Simulation summary

Q: What does HSE06 give for ordered AgIn0.5Ga0.5O2 in P-3m1?
A: The formation energy from the elements is -1.13 eV per atom.

Q: What does r²SCAN give for LiV64Si31C32 in P-6m2?
A: The formation energy from the elements is -0.58 eV per atom.

Task: estimate the r²SCAN result for YTiSbO6 in Pna21.
Answer: formation energy from the elements -2.88 eV per atom

Task: estimate the r²SCAN result for Ti4NiSi4 in Pnma.
Answer: formation energy from the elements -0.73 eV per atom

Task: estimate the r2SCAN+U result for Ni4TiGeO8 in Cm.
Answer: formation energy from the elements -1.77 eV per atom

Q: What does r²SCAN give for Fe3Co6NiGa2 in P-3m1?
A: The formation energy from the elements is -0.17 eV per atom.

Task: estimate the r2SCANh result for Ag16Be7MnGe8S32 in I-4.
Answer: formation energy from the elements -0.56 eV per atom

Task: estimate the r2SCAN+rVV10 result for Ca2Ag5Zn5 in Cmmm.
Answer: formation energy from the elements -0.20 eV per atom

Task: estimate the r²SCAN result for Ta2WSn in P42/mmc.
Answer: formation energy from the elements 0.00 eV per atom

Task: estimate the r²SCAN result for ordered Zr0.5Ti0.5Co2 in F-43m.
Answer: formation energy from the elements -0.22 eV per atom

Task: estimate the r2SCAN+rVV10 result for Rb2K2OI2 in I4/mmm.
Answer: formation energy from the elements -1.53 eV per atom

Q: What does r²SCAN give for Th2Fe3B6 in Cmmm (spin-unpolarized)?
A: The formation energy from the elements is -0.33 eV per atom.

Task: estimate the r2SCAN+rVV10 result for ordered GaTe0.5S2.5 in P1.
Answer: formation energy from the elements -0.44 eV per atom

Q: What does r²SCAN give for dititanium nitride in P-31m?
A: The formation energy from the elements is -1.39 eV per atom.
When Ti2N (P42/mnm) is measured, the formation enthalpy is -397.4 kJ/mol, or -1.373 eV/atom (handbook value quoted as experimental).

Task: estimate the r2SCAN+U result for lithium nickel silicate in Pmn21.
Answer: formation energy from the elements -2.38 eV per atom

Task: estimate the r²SCAN result for Ti6PtAu in Pm-3.
Answer: formation energy from the elements -0.54 eV per atom

Q: What does PBEsol give for Y2Te5 in Cmcm?
A: The formation energy from the elements is -1.08 eV per atom.

Q: What does r2SCAN+rVV10 give for Y4BiTe3 in I4/mmm?
A: The formation energy from the elements is -1.46 eV per atom.

Q: What does HSEsol give for ZrSnF6 in Fm-3m?
A: The formation energy from the elements is -3.29 eV per atom.

Q: What does r²SCAN give for Cu8Sn3VSe4S8 in Cm?
A: The formation energy from the elements is -0.45 eV per atom.

Task: estimate the r2SCAN+rVV10 result for Mn2Rh in I4/mmm.
Answer: formation energy from the elements -0.40 eV per atom

Task: estimate the r²SCAN result for Hg3Tl in Pm-3m.
Answer: formation energy from the elements -0.04 eV per atom

Task: estimate the r²SCAN result for Ca2AgIn in Pmma.
Answer: formation energy from the elements -0.43 eV per atom

Task: estimate the r²SCAN result for ordered Sc2Se2.5S0.5 in C2/m.
Answer: formation energy from the elements -1.92 eV per atom

Q: What does HSE06+D3 give for AgGaTeSe in I212121?
A: The formation energy from the elements is -0.41 eV per atom.

Task: estimate the PBEsol result for ZnSiBiSb in R3m.
Answer: formation energy from the elements 0.24 eV per atom

Q: What does r2SCAN+rVV10 give for Y4Cu2AuSb8 in P-4m2?
A: The formation energy from the elements is -0.76 eV per atom.

Q: What does r2SCAN+rVV10 give for Ag2HgGeTe2Se2 in C2?
A: The formation energy from the elements is -0.15 eV per atom.

Q: What does HSE06 give for FeVTe2 in P-3m1?
A: The formation energy from the elements is -0.66 eV per atom.

Q: What does r2SCAN+rVV10 give for La4As3 in I-43d?
A: The formation energy from the elements is -1.55 eV per atom.

Q: What does PBEsol give for Ca2In in Pnma?
A: The formation energy from the elements is -0.40 eV per atom.

Q: What does r2SCAN+U give for MgMn2Mo3O12 in P2/c?
A: The formation energy from the elements is -2.18 eV per atom.